{"formula": "HfZrTi4", "sg": "Immm, No. 71", "xc": "hybrid DFT (HSE06)", "calculated band gap [eV]": 0.00}
{"formula": "TiMnTe4", "sg": "P-3m1, No. 164", "xc": "hybrid DFT (HSE06)", "calculated band gap [eV]": 0.00}
{"formula": "K2HfI6", "sg": "R-3", "xc": "HSE06+D3", "calculated band gap [eV]": 3.24}
{"formula": "BaCd2O3", "sg": "Immm, No. 71", "xc": "r2SCAN+rVV10", "calculated band gap [eV]": 1.08}
{"formula": "Ba2IrO4", "sg": "I4/mmm, No. 139", "case": "under +1.2% shear between [100] and [001]", "xc": "hybrid DFT (HSE06)", "calculated band gap [eV]": 0.00, "experiment": "Ba2IrO4 (I4/mmm): band gap = 0.11 eV (film, 295 K, optical absorption edge)"}
{"formula": "Ba2AgCuTe2F2", "sg": "P-4m2, No. 115", "case": "2 GPa", "xc": "hybrid DFT (HSE06)", "calculated band gap [eV]": 2.34}
{"formula": "HfSn5Se12", "sg": "C2, No. 5", "xc": "PBE0", "remark": "doubtful: it relaxed to a cell whose proportions differ from the given one's by over 8%", "calculated band gap [eV]": 2.76}
{"formula": "NiC2N2Se2", "sg": "C2/m, No. 12", "xc": "mBJ", "calculated band gap [eV]": 2.06}